Mg5In6Al (001) (Immm, #71), film 13.6 angstroms in thickness | BEEF-vdW (remark: doubtful: it includes the strain energy of another functional's geometry) | surface energy 0.53 J/m²
CsCl-type CoSi, Ti-on-Co substitution, Ti doping level: 12.5% | DFT (LDA) | density of states within about 0.4 eV of the Fermi level 0.760 states/eV per atom | spin polarisation near the Fermi level -14.00 % | net spin moment of the cell 2.183 μB | largest spin moment on one atom 0.330 μB
Hf2MnPd9 (P4/mmm, #123) | DFT (r2SCAN) | density of states within about 0.4 eV of the Fermi level 0.435 states/eV per atom | spin polarisation near the Fermi level 1.90 % | largest spin moment on one atom 4.351 μB
KBiTe2 (11-20) (R-3m, #166), film 6.8 angstroms in thickness | HSE12 | electron affinity 3.44 eV
ordered Si1.5Ge0.5C (010) (Cm, #8), film 6.2 angstroms in thickness | DFT (r2SCAN) | density of states within about 0.2 eV of the Fermi level 0.270 states/eV per atom
Ga2Te2S3 (C2/m, #12) | r2SCAN+D3(BJ) | volume 25.7 Å³ per atom
Sc2NiIn8 (P4/mmm) | DFT (r2SCAN) | lattice constant a 4.510 Å | lattice constant c 11.74 Å
PtSn4-type IrSn4 | HISS | calculated band gap 0.00 eV [measured: IrSn4 (I41/acd): band gap 0 eV (a metal, no gap)]
LiLa2SbO6 (P21/c), neutral Li vacancy, 40-atom cell | WC | net spin moment of the cell 1 μB | largest spin moment on one atom 0.083 μB
Al2Te3 (I4_1md, #109), Si-on-Al substitution, 1 in every 12 substituted | DFT (r2SCAN) (remark: doubtful: the run may have ended in a false, metastable or unconverged electronic or spin state) | calculated widest gap near the Fermi level 0.794 eV [measured: undoped Al2Te3 (phase not stated): band gap 2.4 eV]
CuZnOS (11-20) (P3m1, #156), film 8.3 angstroms in thickness | DFT-PBEsol | mean distance to the nearest neighbour 1.991 Å | distance between the film's outermost nuclei 7.500 Å | shortest distance between two atoms 1.846 Å
V2MnBr6 (C2/m), neutral Br vacancy (next to 1 Mn and 2 V), 27-atom cell, from the pure elements | SevenNet-0 (machine-learned potential) (remark: not the ground state; doubtful: it includes the strain energy of another functional's geometry) | formation energy 2.61 eV
ZrBi (101) (P4/nmm, #129), film 13.4 angstroms in thickness | DFT (LDA) | work function 3.75 eV
Ti3Ta2NbRu6 (P-3m1, #164), W-on-Ta substitution, 1 in every 8 substituted | r2SCAN+rVV10+SOC | density of states within about 0.4 eV of the Fermi level 0.989 states/eV per atom
AuCu2 (P6_3/mmc, #194), neutral Cu-site vacancy (12-fold site), 36-atom host supercell, Cu-rich regime | DFT (r2SCAN) | formation energy 0.44 eV
Ta4ZnGaC2 (11-20) (P-6m2, #187), film 6.2 angstroms in thickness | DFT (r2SCAN) | mean distance to the nearest neighbour 2.200 Å | distance between the film's outermost nuclei 4.611 Å | shortest distance between two atoms 2.037 Å